Simulation summary

NiMn₂Cl₆ in No. 2 was studied in r²SCAN+U+rVV10, where its magnetic moment equals 1.11 μB per atom.

Within r²SCAN+rVV10, TlTaBr₆ in No. 216 is found to have a theoretical electronic band gap of 1.94 eV.

Li₃Ti₄O₉ in No. 8 was studied in r2SCAN meta-GGA (remark: the magnetic order is undecided), where its maximum atomic magnetic moment μ_max equals 0.24 μ_B, its magnetisation μ0M equals 0.07 T, its absolute value of the spin polarization at EF equals 95 % and its energy of the lowest non-ferromagnetic order relative to the ferromagnetic state equals 5 meV per magnetic atom.

Within GGA-PBE, YAsTe in No. 62 is found to have a magnetic moment of 0.00 μB per atom.

SrMgSiO4 in Pnma was studied in r2SCAN meta-GGA, where its density equals 3.98 g/cc, its energy relative to the most stable decomposition products equals 63 meV/atom and its E_coh per atom equals 5.94 eV per atom.

CaIr₄Zn₂Ge₂ in No. 139 was studied in r2SCAN meta-GGA, where its E_form equals -0.48 eV per atom.

Within GGA-PBE, Rb₃Sr₂Gd₃O₈ in No. 166 is found to have a density of 6.02 g/cc, an energy relative to the most stable decomposition products of 28 meV/atom and an E_coh per atom of 5.22 eV per atom.

RbBeAuS₂ in No. 67 was studied in HSEsol, where its V/N equals 22.5 Å³/atom.

Zn₂NI in No. 62 was studied in GGA-PBE, where its V/N equals 20.4 Å³/atom.

Within G0W0 with the Bethe-Salpeter equation (from r²SCAN), lead carbonate in No. 198 (remark: estimated for the indirect exciton, with the direct one at 5.53 eV) is found to have a theoretical optical energy gap from BSE on top of G0W0 of 5.41 eV. In experiments on PbCO3 (Pnma), the band gap is 4.4 eV.

NaPaO₃ in No. 204 was studied in r2SCAN meta-GGA, where its V/N equals 14.8 Å³/atom.

Within r2SCAN meta-GGA, Ta₄AlB₄ in No. 71 (NM calculation) is found to have a V/N of 11.6 Å³/atom.

NaLi₃TiO₄ in No. 23 was studied in r²SCANh, where its E_form equals -2.44 eV per atom.

Within r²SCAN+U, NaV₂O₅ in No. 63 is found to have a theoretical electronic band gap of 0.79 eV. Measurements on NaV2O5 (Pmmn) find an optical gap of 0.9 eV (single crystal, 300 K, ellipsometry).

double perovskite barium iron molybdate was studied in GGA-PBE, where its E_form equals -2.28 eV per atom.

RbFe₂OF₅ in No. 74 was studied in r²SCAN+U, where its theoretical smallest direct band-gap energy Eg,dir equals 1.43 eV.